DFT results

With MACE-MPA-0 (machine-learned potential), we obtain for Se substituting for As (site 3 of 3) in Al5BN3As3 (P3m1) (1 in 12) a substitutional energy of -0.08 eV.
With HSE06, we obtain for the (100) surface of Cs2Te3 (Immm) (4.4 Å film) a calculated lowest direct bandgap of 1.795 eV.
Calculations on SnPt3Ca2 (R-3m) with HSE06 yield a near-Fermi-level density of states (DOS, window half-width ≈ 0.4 eV) of 0.325 states/eV per atom.
With PBEsol, we obtain for CuLa2Si(11-20) surface (R3m) (4.2 Å film) a calculated E_gap of 0.00 eV.
With r²SCAN, we obtain for a neutral Cu-on-Al antisite (site 1 of 5) in TiCuAl5 (R3m) (28-atom cell) a near-Fermi-level density of states (DOS, window half-width ≈ 0.4 eV) of 0.520 states/eV per atom.
Calculations on MgZn4O5 (Immm) with LC-ωPBE yield a calculated max. energy gap near E_F of 8.537 eV and a calculated electronic gap between occupied and empty levels of 8.537 eV. As measured, Mg0.2Zn0.8O (wurtzite, P63mc) has a band gap of 3.58 eV (film, 300 K, UV-Vis transmittance and reflectance).
Calculations on a Bi atom occupying a Sn lattice site (3-fold site) in Sn3Co2Y3 (P-1) (1 in 12) with PBEsol yield a substitutional energy of 0.60 eV.
With r²SCAN, we obtain for a (101)-oriented slab of AgTiZr (about 10 Å thick, with Au for the outermost Ag) a total magnetic moment per atom of 0.15 Bohr magnetons per atom.